crystal	symmetry	system	method	calculated smallest direct gap [eV]	observed
cubic Ag2O	-	(111) slab, 5.4 Å slab	DFT (LDA)	0.725	bulk Ag2O (Pn-3m): band gap 1.2 eV
Sb2Se2Te	No. 160	freestanding sheet, number of layers: 2	PBE+D3(BJ)	0.413	-
Zn2BeS2Se	No. 44	(010) slab, 16.7 Å slab	PBE0@PBE	4.423	-
AlGa2Sb3	No. 44	(100) slab, 4.4 Å slab	HSE06@PBE	1.919	-
ZnTe	P6422	(10-10) surface, 6.2 Å film	DFT-PBE	1.465	bulk ZnTe (F-43m): band gap 2.39 eV (2 K)
Sc2Te3	R-3m	sheet, 1 layer	r²SCAN+rVV10	1.308	-
ordered Mg0.8Zn0.2O	No. 71	(001) slab, 22.1 Å slab	HSE06@PBE	3.644	-
BaCaF4	R-3m	(11-20) surface, 8.3 Å film	DFT-PBEsol	5.644	-
ordered In0.5Ga0.5S0.75Te0.25	No. 8	freestanding sheet, thickness 1 layer	HSE06@PBE	1.891	-
BaSeS3	No. 11	(001) slab, 13.6 Å slab	DFT-PBEsol	0.983	-
wurtzite AlN	P63mc	-	r²SCAN+D3(BJ)	4.919	band gap 6.0 eV (wurtzite, 300 K)
WS2	No. 194	freestanding sheet, thickness 1 layer	HSE06@PBE	2.473	bulk WS2 (P63/mmc): smallest direct gap 2.0 eV (300 K, A exciton transition energy, exciton binding not added)
W2MoS6	Cm	sheet, 3 layers	WC	1.525	-
HfSiC2	No. 160	(11-20) slab, 5.0 Å slab	DFT-r2SCAN	0.221	-
CuPt-ordered InP0.5As0.5	No. 160	(11-20) slab, 4.3 Å slab	DFT-PBE	1.683	-
wurtzite AlSb	No. 186	-	DFT-r2SCAN	1.380	AlSb (phase not stated): smallest direct gap 2.3 eV (0 K, at zone centre)